DFT results

crystal  symmetry  case  experimental value  method  remark  result
ScGaGe  Cmcm  -  -  PBEsol  -  volume per atom 17.7 Å³ per atom
Mn2Ga2Si  P-3m1  AFM, alternating (11-20) planes  -  PBEsol  -  density of states N(E) averaged over approximately E_F ± 0.4 eV 0.866 states/eV per atom; maximum site-projected spin moment 1.428 μ_B; total energy relative to the ferromagnetically initialized calculation 94.40 meV per Mn atom
KMnNiF6  Imma  -  -  PBE+U  -  maximum site-projected spin moment 3.840 μ_B
titanium monosilicide (TiSi)  Cmmm  uniaxially strained by +1% along [001]  -  r²SCAN  -  density of states N(E) averaged over approximately E_F ± 0.2 eV 0.511 states/eV per atom; average electron speed at the Fermi level 4.612 10⁵ m/s; strain energy 0.914 meV atom⁻¹; uniaxial tensile stress (negative in compression) 1.995 GPa
K2MnCl4Br2  I4/mmm  +2.4% uniaxial deformation along [001], cell otherwise fixed  -  PBEsol  doubtful  orientationally averaged effective hole mass (harmonic average) 1.255 m_e
Co2AlGa2  P-3m1  -  -  HSE06  -  computed bandgap energy 0.00 eV
ScCuGe  P63/mmc  -  -  PBEsol  -  volume per atom 16.0 Å³ per atom
Ta2GaSe2  R-3m  -  -  rev-vdW-DF2  -  density of states N(E) averaged over approximately E_F ± 0.2 eV 0.451 states/eV per atom
Pt3TiTeSe7  Cm  biaxially strained by -0.8% in the (001) plane  -  r2SCAN+D3(BJ)  -  volume per atom 22.3 Å³ per atom
diniobium pentoxide (Nb2O5)  C2/m  under +3.38% shear between [100] and [010]  Nb2O5 (α): electron mass = 4 m_e (oxygen-deficient, n-type, Seebeck effect)  rSCAN  -  effective mass of electrons 0.75 m_e
Li2InMnSe4  P2/m  -  -  r²SCAN  -  net magnetization 0.50 μB per atom
Bi6O8S  R-3  at 5 GPa  -  PBEsol  -  volume per atom 15.9 Å³ per atom
ZrNbSe4  P2/m  uniaxially strained by +3% along [001]  -  GFN1-xTB (tight binding)  doubtful: it relaxed to a cell whose proportions differ from the given one's by over 8%  density of states N(E) averaged over approximately E_F ± 0.2 eV 1.265 states/eV per atom; strain energy 3.774 meV atom⁻¹; uniaxial tensile stress (negative in compression) 1.839 GPa
Hf5Ag3  P4/mmm  -  -  PET-OMat-S (machine-learned potential)  -  bulk modulus 108 GPa
InTe2  P-3m1  biaxially strained by +1% in the (10-10) plane  -  MACE-MPA-0 (machine-learned potential)  doubtful: this method may have relaxed the cell to another structure than the given one  volume per atom 31.1 Å³ per atom
ordered Hf0.5Ti0.5Te2  P2/m  -  c = 6.578 Å (X-ray diffraction, on the paper's own axes)  r2SCAN+D3(BJ)  -  cell length a 6.651 Å; unit-cell parameter b 3.879 Å; c-axis lattice parameter 6.722 Å; density 7.055 g/cm^3; ⟨d_NN⟩ 2.801 Å